Computed values

Compound & Space group & System & Theory & Result & expt. \\
\hline
IrMo & P-6m2 & - & LDA & cell volume per atom 14.4 Å³/atom & IrMo (Pmma): volume = 14.64 Å³/atom (diffraction) \\
ordered Zr0.5Ti0.5Se2 & P2/m & freestanding sheet, 4L & PBE+D3(BJ) & average nearest-neighbour interatomic distance 2.585 Å; thickness t measured between outermost atomic centres 21.11 Å; mean interlayer distance 5.964 Å & - \\